First-principles data

## GaCuSr2O3S (space group P4/nmm)
r2SCAN+rVV10 results
cell volume per atom: 14.5 Å³/atom

## RhNi3Pr2 (space group R-3m)
r2SCAN results
cell volume per atom: 16.8 Å³/atom

## smithsonite (zinc(II) carbonate)
rev-vdW-DF2 results
cell volume per atom: 9.5 Å³/atom
experiment: volume 9.39 Å³/atom (diffraction)

## NaMn3C4O12 (space group R32)
r2SCAN+U results
cell volume per atom: 10.7 Å³/atom

## KNdPdO3 (space group C2/m)
HSE06 results
cell volume per atom: 15.7 Å³/atom
experiment: volume 15.45 Å³/atom (294 K, diffraction)

## HfTi3N4 (space group Cmmm)
r2SCAN results
cell volume per atom: 10.1 Å³/atom

## GaSiTe (space group R-3m)
r2SCAN+rVV10 results
cell volume per atom: 26.6 Å³/atom

## GaZn2NaTe4 (space group I-42m)
r2SCAN+rVV10 results
cell volume per atom: 30.7 Å³/atom

## In2CdCu2Se5 (space group Cm)
HSE06 results
cell volume per atom: 25.7 Å³/atom

## BaLiSb (space group P63/mmc)
r2SCAN results
cell volume per atom: 32.2 Å³/atom
experiment: volume 31.22 Å³/atom (293 K, diffraction)

## Ti2ZrO (space group Cmmm)
r2SCAN results
cell volume per atom: 14.8 Å³/atom

## InMo2N (space group P63/mmc)
r2SCAN results
cell volume per atom: 15.1 Å³/atom

## W2RbO6 (space group Fd-3m)
PBEsol results
cell volume per atom: 15.2 Å³/atom

## ThSiTe (space group I4/mmm)
r2SCAN results
cell volume per atom: 26.9 Å³/atom

## Sc6CN2 (space group C2/m)
r2SCAN results
cell volume per atom: 16.5 Å³/atom

## ZnRh3Sc2 (space group P-3m1)
r2SCAN results
cell volume per atom: 15.3 Å³/atom

## Cd2Sb2AsCl (space group C2/c)
r2SCAN+rVV10 results
cell volume per atom: 29.0 Å³/atom

## PdBa4O6 (space group R-3c)
r2SCAN results
cell volume per atom: 17.4 Å³/atom

## Mo6NdTe8 (space group R-3)
r2SCAN+rVV10 results
cell volume per atom: 24.8 Å³/atom

## SnAgLa3S7 (space group P63)
HSE06+D3 results
cell volume per atom: 22.5 Å³/atom

## NiTi2Zr (space group Cmcm)
r2SCAN results
cell volume per atom: 16.9 Å³/atom

## Cs2HgAsI6 (space group Fm-3m)
r2SCAN+rVV10 results
cell volume per atom: 41.4 Å³/atom

## ScBi2S4Br (space group C2/m)
r2SCAN+rVV10 results
cell volume per atom: 23.9 Å³/atom

## zinc metavanadate (ZnV2O6) (space group Pbcn)
r2SCAN+U results
cell volume per atom: 10.0 Å³/atom
experiment: ZnV2O6 (C2): volume 11.07 Å³/atom (diffraction)